First-principles data

Calculations on RuNbN2 (ruthenium niobium nitride) [P4/mmm] (at a pressure of 9 GPa) with DFT-PBE yield a calculated band gap E_g of 0.00 eV.
With PBE0, we obtain for LaCl3 [P63/m] (on the lattice of LaBr3) a calculated band gap E_g of 6.21 eV. In the lab, LaCl3 (hexagonal, P63/m) shows a band gap of 7.0 eV (single crystal, Ce-doped).
Calculations on HfMnP [P4/nmm] with AM05 yield a calculated band gap E_g of 0.00 eV.
Calculations on Mg4As2Se [P-6m2] with revPBE+D3(BJ) yield a calculated band gap E_g of 0.74 eV.
With HSE06@PBE, we obtain for ordered Hf0.5Zr0.5O2 [P-4m2] (ε_biax = +3.6% in the (001) plane) a calculated band gap E_g of 5.54 eV.
With SCAN, we obtain for NbMoTe4 (niobium molybdenum telluride) [P-6m2] a calculated band gap E_g of 0.00 eV.
With PBE+D3(BJ), we obtain for trigonal tellurium [P3221] (at a pressure of 1.5 GPa) a calculated band gap E_g of 0.00 eV. Measurements on Te (hexagonal, P3121) at ambient pressure find a band gap of 0.33 eV.
With DFT-PBEsol, we obtain for BaPbPBr [Pmm2] (remark: doubtful: the gap is so narrow that the bands may be crossed or inverted) a calculated band gap E_g of 0.12 eV.
With DFT-PBEsol, we obtain for ordered Cd0.125Hg0.125Zn0.75S [P3m1] (applied [11-20]–[1-100] shear of +4.5%) a calculated band gap E_g of 0.74 eV.
With DFT-PBE, we obtain for In4SbBi3 [Pmma] (applied [100]–[001] shear of +4.5%) a calculated band gap E_g of 0.00 eV.
With DFT-r2SCAN, we obtain for SnRuSe4 [Cmmm] a calculated band gap E_g of 0.00 eV.
With B3LYP, we obtain for ordered GaP0.5Sb0.5 [P-4m2] a calculated band gap E_g of 1.28 eV.
With DFT-PBEsol, we obtain for ordered Zr0.4Ti0.6N [I4/mmm] (ε_biax = +1.5% in the (001) plane) a calculated band gap E_g of 0.00 eV.
With DFT-PBE, we obtain for a sheet of HAlO2 (-1.2% in-plane uniaxial strain perpendicular to the shortest lattice vector) a calculated band gap E_g of 4.23 eV.
With DFT-PBE, we obtain for Li2PtGa [F-43m] a calculated band gap E_g of 0.00 eV.
With PBE+D4, we obtain for bromide of Millon's base [R3m] (at a pressure of 2 GPa) a calculated band gap E_g of 0.00 eV.
With HSE06@PBE, we obtain for Cd3Zn3S5Se [P3m1] (+3% uniaxial strain along [11-20], other dimensions held) a calculated band gap E_g of 2.09 eV.
With DFT-PBEsol, we obtain for Cs2BaSi4 (cesium barium silicide) [Ima2] a calculated band gap E_g of 1.14 eV.
With DFT-PBE, we obtain for ordered In0.25Ga0.75As [R3m] a calculated band gap E_g of 0.00 eV. Measurements on In0.25Ga0.75As (alloy, F-43m) find a band gap of 1.18 eV (film, strained on GaAs, optical measurement).
Calculations on ordered KTa0.5Nb0.5O3 [P4/mmm] with WC yield a calculated band gap E_g of 1.44 eV. In experiments on KTa0.5Nb0.5O3 (alloy), the band gap is 3.6 eV.
With GW (G0W0@PBE), we obtain for AgO4I [I-42m] a calculated band gap E_g of 1.75 eV. When AgO4I (I41/a) is measured, the band gap is 1.69 eV (direct).
With PBE0@PBE, we obtain for cubic Ca3NAs a calculated band gap E_g of 2.40 eV.
With vdW-DF-C09, we obtain for rutile MgF2 [P42/mnm] a calculated band gap E_g of 6.84 eV. Experimentally, MgF2 (P42/mnm) has a band gap of 12.2 eV.
With rVV10, we obtain for Sr2TiFeO6 [P4/mmm] a calculated band gap E_g of 0.00 eV.
Calculations on TiVMoSi6 [P2] with DFT (LDA) yield a calculated band gap E_g of 0.00 eV.
Calculations on Ga3SbBi2 [P3m1] (in the unit cell of In3SbBi2) with DFT-PBEsol yield a calculated band gap E_g of 0.00 eV.
Calculations on SnZnSe2 (tin zinc selenide) [R3m] with optB86b-vdW yield a calculated band gap E_g of 0.56 eV.
With vdW-DF-cx, we obtain for Sn3Ge5 [Pm] (at 0.5 GPa) a calculated band gap E_g of 0.00 eV.
Calculations on HfWC [P3m1] with DFT-PBEsol yield a calculated band gap E_g of 0.00 eV.
With HSE06@PBE, we obtain for ordered Mg0.25Zn0.75S [P3m1] a calculated band gap E_g of 3.29 eV. Measurements on Mg0.25Zn0.75S (alloy, P63mc) find a band gap of 3.95 eV (film, 300 K, optical transmission).
Calculations on ordered Ga0.75Al0.25As [Amm2] with optB86b-vdW yield a calculated band gap E_g of 0.57 eV. In experiments on Ga0.75Al0.25As (alloy, F-43m), the band gap is 1.81 eV (film, 300 K, direct, reflectivity).
Calculations on Al2PSb [R3m] (+2% biaxial strain in the (0001) plane, other dimensions held) with DFT-PBE yield a calculated band gap E_g of 0.27 eV.